AgCNTe [Pnnm, no. 58] / evGW0@r2SCAN / theoretical bandgap 3.3 eV
Hg$_3$SeTe$_2$ [Imm2, no. 44] / DFT-HSE06 (remark: doubtful: it includes the strain energy of another functional's geometry) / formation energy per atom -0.3 eV/atom
Mo5Ru [P4/mmm], on the lattice of Ta5Ru / DFT-r2SCAN / c-axis resistivity–mean free path product 12.43 10⁻¹⁶ Ω m²
AuNi$_2$Sr$_2$ [Immm, no. 71] / DFT-PBEsol / formation energy per atom -0.2 eV/atom
SeTe2 [P1], +1% biaxial strain in the (001) plane, other dimensions held / HSE06+D3 / softest optical mode frequency at q = 0 (negative if unstable) 43.59 cm^-1
Ca2CuNiGe2 [P-4m2] / DFT-PBEsol / formation energy per atom -0.5 eV/atom
HfSi$_2$Ti [Pmn2$_1$, no. 31] / DFT-r2SCAN / electronic density of states near the Fermi level (within about 0.2 eV) 0.248 states/eV per atom
LuRuSn [P4/nmm, no. 129] / PET-OMat-S (machine-learned potential) / atomic volume 22 Å³ per atom
RbKNa2SeS [Imm2] / DFT-PBEsol / K$_0$ 23 GPa
H$_6$KNaRbRh [P3m1, no. 156] / rev-vdW-DF2 / conduction-band effective mass 0.85 m_e
Cl$_2$La$_2$OS$_3$Sr$_2$ [Pm, no. 6] / DFT-r2SCAN (remark: without LO-TO splitting) / highest optical phonon frequency at Γ 411 cm^-1
CdHgSe$_4$Zn$_2$ [I-42m, no. 121] / rev-vdW-DF2 / formation energy per atom -0.5 eV/atom
Cd$_3$MgSeTe$_3$ [Pm, no. 6] / DFT-PBEsol / directionally averaged hole effective mass (harmonic mean) 0.257 m_e / Voigt–Reuss–Hill shear modulus 13.07 GPa / VRH-averaged elastic modulus E 35.50 GPa / highest phonon frequency at q = 0 for the cell used in the calculation 260.1 cm^-1 / Poisson's ratio (Voigt–Reuss–Hill average) 0.359 / v$_L$ (polycrystal) 3.351 km s⁻¹
GeMgO$_3$ [C2/m, no. 12] / DFT-PBEsol / aggregate shear-wave velocity V$_S$ 4.008 km s⁻¹ / θ$_D$^el 598.9 K; vs measured: GeMgO3 (ilmenite structure, R-3): transverse speed of sound = 4.21 km/s (polycrystal)
F$_2$O [I4$_1$/amd, no. 141], under 0.5 GPa / PET-OMat-S+D3(BJ) (machine-learned potential) (remark: without LO-TO splitting) / highest optical phonon frequency at Γ 948 cm^-1
AgAuCaLa [F-43m, no. 216] / DFT-PBEsol / softest optical mode frequency at q = 0 (negative if unstable) 51.24 cm^-1 / electron-phonon mass enhancement parameter λ 0.471 / electronic mean free path at T = 300 K 5.319 nm
EuMn$_2$Sb$_2$ [P-3m1, no. 164] / DFT-HSE06 (remark: not the ground state; doubtful) / formation energy per atom -0.7 eV/atom
Li2ZnGeS4 [I-42m] / DFT-PBEsol / formation energy per atom -0.9 eV/atom
inverse perovskite AlCSc$_3$ / TM / atomic volume 18 Å³ per atom
LaS$_3$Zn$_2$ [P-3m1, no. 164] / DFT-HSE06 / theoretical bandgap 0.0 eV
AsHNa$_2$ [I4mm, no. 107] / DFT-r2SCAN / formation energy per atom -0.4 eV/atom
GaNTi$_2$ [P6$_3$/mmc, no. 194], with the lattice vectors of Ti$_2$AlN / r2SCAN-L / electronic density of states near the Fermi level (within about 0.2 eV) 0.420 states/eV per atom
Cu [Fm-3m] / DFT-r2SCAN / atomic volume 11 Å³ per atom; vs measured: volume = 11.58 Å³/atom (diffraction)
Ag$_2$S$_2$Sr [P-3m1, no. 164] / AFQMC / atomisation energy per atom 3.700 eV/atom